Formula	Symmetry	System	measured	Functional	Result
BP	P63mc	temperature: 300	BP (F-43m): thermal conductivity = 350 W/(m K) (300 K)	DFT-r2SCAN	lattice thermal conductivity along c at 300 K by the Boltzmann equation in r2SCAN 300.46 W/(m K)
ZnInGaSnP$_4$	I-4	temperature: 300	-	r2SCAN+rVV10	lattice thermal conductivity along c at 300 K by the Boltzmann equation in r2SCAN 37.48 W/(m K)
Ag$_2$InGaTe$_4$	I-4	temperature: 300	-	DFT-r2SCAN	lattice thermal conductivity along c at 300 K by the Boltzmann equation in r2SCAN 1.67 W/(m K)
ilmenite-type MgSnO3	R-3	temperature: 300, grain: 20	MgSnO3 (phase not stated): thermal conductivity = 0.0808 W/(cm K) (321.7 K, bulk density 5.18 g/cm3, water absorption 0.26%)	DFT-r2SCAN	lattice thermal conductivity along c at 300 K by the Boltzmann equation in r2SCAN 13.62 W/(m K)
Ba$_6$Cu$_3$Sn$_3$SbTe$_{16}$	R3c	temperature: 300	-	DFT-r2SCAN	lattice thermal conductivity along c at 300 K by the Boltzmann equation in r2SCAN 0.49 W/(m K)
CaSnN2	R-3m	temperature: 300	-	r2SCAN+rVV10	lattice thermal conductivity along c at 300 K by the Boltzmann equation in r2SCAN 13.38 W/(m K); rise in the lattice thermal conductivity in r2SCAN with dispersion forces at 300 K with one isotope of each element 4.9 %
AlSiCN	P3m1	temperature: 300, grain: 2	-	r2SCAN+rVV10	lattice thermal conductivity along c at 300 K by the Boltzmann equation in r2SCAN 231.67 W/(m K)
YZrCoNiSb$_2$	R3m	temperature: 300	-	DFT-r2SCAN	lattice thermal conductivity along c at 300 K by the Boltzmann equation in r2SCAN 9.47 W/(m K)
KBaYWO$_6$	F-43m	temperature: 300	-	DFT-r2SCAN	lattice thermal conductivity along c at 300 K by the Boltzmann equation in r2SCAN 3.65 W/(m K)
ordered Sn$_{0.75}$Ge$_{0.25}$Se	Pm	temperature: 300	-	r2SCAN+rVV10	lattice thermal conductivity along c at 300 K by the Boltzmann equation in r2SCAN 1.31 W/(m K)
BaSr$_3$In$_5$Ga$_3$Ge$_{15}$	R3	temperature: 300	-	DFT-r2SCAN	lattice thermal conductivity along c at 300 K by the Boltzmann equation in r2SCAN 0.45 W/(m K)
AlSiAs	P3m1	temperature: 300	-	DFT-r2SCAN	lattice thermal conductivity along c at 300 K by the Boltzmann equation in r2SCAN 49.36 W/(m K)
Sb2Te3	P63mc	temperature: 300	Sb2Te3 (R-3m): thermal conductivity = 1 W/(m K) (along c, bulk, approximate)	r2SCAN+rVV10	lattice thermal conductivity along c at 300 K by the Boltzmann equation in r2SCAN 0.50 W/(m K)
Be$_7$GeN$_6$	C222	temperature: 300	-	DFT-r2SCAN	lattice thermal conductivity along c at 300 K by the Boltzmann equation in r2SCAN 31.66 W/(m K)
BeHfO3	R-3c	temperature: 300	-	DFT-r2SCAN	lattice thermal conductivity along c at 300 K by the Boltzmann equation in r2SCAN 19.19 W/(m K); ratio of the lattice thermal conductivity to the linear expansion at 300 K in r2SCAN 7.03 MW/m
TaNb3O6	R-3	temperature: 300, grain: 50	-	DFT-r2SCAN	lattice thermal conductivity along c at 300 K by the Boltzmann equation in r2SCAN 15.16 W/(m K); share of the lattice thermal conductivity in r2SCAN at 300 K that is left in grains of 50 nm 32 %
trigonal Mg$_3$Sb$_2$	-	temperature: 300	thermal conductivity = 1.4 W/(m K) (300 K, lattice part, p-type, approximate)	DFT-r2SCAN	lattice thermal conductivity along c at 300 K by the Boltzmann equation in r2SCAN 1.40 W/(m K)
ordered Ge$_{0.5}$Si$_{0.5}$O$_2$	Cmmm	temperature: 300	-	DFT-r2SCAN	lattice thermal conductivity along c at 300 K by the Boltzmann equation in r2SCAN 69.05 W/(m K)
InSbSi$_2$Te$_6$	R3	temperature: 300	-	r2SCAN+rVV10	lattice thermal conductivity along c at 300 K by the Boltzmann equation in r2SCAN 0.70 W/(m K)
TiSn2O6	P42/mnm	temperature: 300	-	DFT-r2SCAN	lattice thermal conductivity along c at 300 K by the Boltzmann equation in r2SCAN 20.91 W/(m K)
CuGaTeS	Cc	temperature: 300	-	DFT-r2SCAN	lattice thermal conductivity along c at 300 K by the Boltzmann equation in r2SCAN 8.90 W/(m K)
Te$_3$S	P3$_1$21	temperature: 300	-	r2SCAN+rVV10	lattice thermal conductivity along c at 300 K by the Boltzmann equation in r2SCAN 1.63 W/(m K)
CsKSb	Pnma	temperature: 300	-	r2SCAN+rVV10	lattice thermal conductivity along c at 300 K by the Boltzmann equation in r2SCAN 0.43 W/(m K)
SnGeSe2	R3m	temperature: 300	-	r2SCAN+rVV10	lattice thermal conductivity along c at 300 K by the Boltzmann equation in r2SCAN 1.01 W/(m K)